formula & symmetry & system & functional & volume [Å³/atom] & experiment \\
\hline
Ti & Im-3m & - & EAM (force field) & 18 & volume 17.68 Å³/atom (298 K, diffraction) \\
PbSnSbCl & R3m & -1% biaxial strain in the (0001) plane & DFT (PBEsol) & 30 & - \\
InAlAs2 & P-3m1 & - & optB88-vdW & 22 & - \\
Sr2TiSnO6 & P4/m & -1.5% biaxial strain in the (110) plane & DFT (PBE) & 13 & - \\
rutile SnO$_2$ & No. 136 & +1.6% biaxial strain in the (001) plane & r2SCAN meta-GGA & 12 & unstrained SnO2 (P42/mnm): volume 11.91 Å³/atom (diffraction) \\
monoclinic MoNb$_2$ZrN$_4$ & No. 10 & +0.8% uniaxial strain along [010] & MACE-MPA-0 (machine-learned potential) & 11 & - \\
trigonal ordered In$_{0.5}$Ga$_{0.5}$Se & No. 164 & - & PBE+D3(BJ) & 27 & - \\
monoclinic ordered Ta$_{1.6}$Nb$_{0.4}$C & No. 12 & - & DFT (PBEsol) & 14 & - \\
cubic perovskite CsCdF3 & Pm-3m & +3.6% uniaxial strain along [001] & CHGNet 0.3.0+D3(BJ) (machine-learned potential) & 19 & - \\
cubic LaAlO3 & Pm-3m & - & WC & 11 & volume 11.11 Å³/atom (diffraction) \\
Sn2GeSiO8 & Pmmm & -1.6% uniaxial strain along [100] & MACE-MPA-0 (machine-learned potential) & 11 & - \\
B1 ZrN & - & - & DFT (PBEsol) & 12 & volume 11.99 Å³/atom (diffraction) \\
Al3InAs4 & P-43m & +0.5% uniaxial strain along [110] & PBE+D3 & 24 & - \\
monoclinic ordered MoS$_{0.25}$Se$_{1.5}$Te$_{0.25}$ & No. 6 & +3% uniaxial strain along [010] & SevenNet-l3i5+D3(BJ) (machine-learned potential) & 20 & - \\
cubic InAu$_2$Lu & No. 225 & -1.5% biaxial strain in the (001) plane & DFT (PBE) & 21 & unstrained InAu2Lu (Fm-3m): volume 19.84 Å³/atom (diffraction) \\
tetragonal ordered Si$_{0.5}$Ge$_{0.5}$ & No. 119 & -1.6% biaxial strain in the (001) plane & Tersoff (force field) & 21 & - \\
L12 AlPt$_3$ & - & - & EAM (force field) & 15 & - \\
Sc2TaNbO8 & I-4 & -3% biaxial strain in the (001) plane & MACE-MPA-0+D3(BJ) (machine-learned potential) & 11 & - \\
orthorhombic Au$_3$La$_2$Sb & No. 25 & - & DFT (PBE) & 26 & - \\
hexagonal NiCoMo$_2$P$_2$ & No. 189 & -0.5% biaxial strain in the (0001) plane & MACE-MPA-0 (machine-learned potential) & 12 & - \\
rhombohedral SnCdO$_3$ & No. 155 & +2.25% uniaxial strain along [1-100] & DFT (PBEsol) & 13 & - \\
monoclinic AlB$_7$N$_8$ & No. 8 & at 4 GPa & r2SCAN+D3(BJ) & 9 & - \\
monoclinic GaLiCl$_4$ & No. 12 & +1.5% uniaxial strain along [010] & PBE+D3(BJ) & 21 & - \\
HgZnPI & Pmm2 & +1% biaxial strain in the (001) plane & DFT-LDA & 27 & - \\
monoclinic ordered In$_{0.5}$Al$_{0.5}$BSb$_2$ & No. 8 & -1% biaxial strain in the (001) plane & PET-OMAD-S (machine-learned potential) & 24 & - \\
alpha-Si$_3$N$_4$ & No. 159 & - & DFT (PBEsol) & 11 & volume 10.49 Å³/atom (diffraction) \\
monoclinic ordered TiS$_{0.25}$Se$_{0.25}$Te$_{1.5}$ & No. 6 & - & rev-vdW-DF2 & 26 & - \\
Zn2HfSnO6 & P21/c & -1.5% biaxial strain in the (010) plane & MACE-MPA-0 (machine-learned potential) & 11 & - \\
trigonal Nb$_2$TaN$_3$ & No. 164 & at 7.5 GPa & DFT (PBE) & 11 & - \\
Ti3V2N5 & R-3m & +1% uniaxial strain along [0001] & DFT (PBEsol) & 9 & - \\
BaSnCSe & R3m & at 2 GPa & PET-OMat-S (machine-learned potential) & 30 & - \\
orthorhombic ordered Hf$_{0.5}$Zr$_{0.5}$WCr & No. 44 & -0.8% uniaxial strain along [010] & DFT (PBEsol) & 16 & - \\